Calculated properties

- monoclinic ThC2: optB88-vdW unit-cell edge length a 6.741 Å, b-axis length 4.263 Å, unit-cell parameter c 6.735 Å, crystallographic angle β 103.85 deg [experiment: a = 6.691, b = 4.231, c = 6.744 Å (monoclinic C2/c, powder, on the paper's own axes)]